Calculated properties

When tetragonal HfTa<sub>3</sub>Cr<sub>8</sub> (space group P-4m2) is calculated with hybrid DFT (HSE06), the E<sub>form</sub> is 0.61 eV per atom.
We ran AM05 on PtZnAgSb (space group F-43m) and found that its E<sub>form</sub> is 0.03 eV per atom.
When monoclinic FrPtCl<sub>5</sub>F (space group Cm) is calculated with hybrid DFT (HSE06), the E<sub>form</sub> is -0.92 eV per atom.
When trigonal Zr<sub>4</sub>Si<sub>2</sub>CN (space group P-3m1) is calculated with r²SCAN-L, the E<sub>form</sub> is -1.00 eV per atom.
We ran DFT (PBEsol) on monoclinic Mg<sub>2</sub>LaTaO<sub>6</sub> (space group P2<sub>1</sub>/c) and found that its E<sub>form</sub> is -2.93 eV per atom.
When tetragonal TiZr<sub>5</sub>N<sub>6</sub> (space group P4/mmm) is calculated with OFR2, the E<sub>form</sub> is -1.95 eV per atom.
When wurtzite-kesterite Ag<sub>2</sub>ZnSnS<sub>4</sub> is calculated with DFT (r2SCAN), the E<sub>form</sub> is -0.52 eV per atom.
When Al3P2Sb (space group I-4m2) is calculated with WC, the E<sub>form</sub> is -0.40 eV per atom.
We ran rSCAN on monoclinic ZrTiGe<sub>2</sub>Si<sub>2</sub> (space group C2) (remark: doubtful: it includes the strain energy of another functional's geometry) and found that its E<sub>form</sub> is -0.45 eV per atom.
As measured, LiCaN (Pnma) has a formation enthalpy of -217 kJ/mol (powder, high-temperature oxide melt drop solution calorimetry). We ran PET-MAD-S 1.6 (machine-learned potential) on tetragonal LiCaN (space group P4<sub>2</sub>/mmc) and found that its E<sub>form</sub> is -0.78 eV per atom.
When monoclinic Zn<sub>2</sub>HgSe<sub>2</sub>Te (space group Cm) is calculated with WC, the E<sub>form</sub> is -0.40 eV per atom.
We ran hybrid DFT (HSE06) on tetragonal KCdI<sub>2</sub>Br (space group P4/mmm) and found that its E<sub>form</sub> is -1.15 eV per atom.
We ran DFT (PBEsol) on Ba2ZnSeO6 (space group Fm-3m) and found that its E<sub>form</sub> is -1.85 eV per atom.
We ran DFT (PBEsol) on Cs2Rb2Au2AsP (space group Pm) and found that its E<sub>form</sub> is -0.46 eV per atom.
When trigonal TiCrSe<sub>2</sub> (space group P-31m) is calculated with DFT (r2SCAN) (remark: doubtful), the E<sub>form</sub> is -0.95 eV per atom.
When rhombohedral MgBiO<sub>3</sub> (space group R-3) is calculated with MACE-MPA-0 (machine-learned potential), the E<sub>form</sub> is -1.78 eV per atom.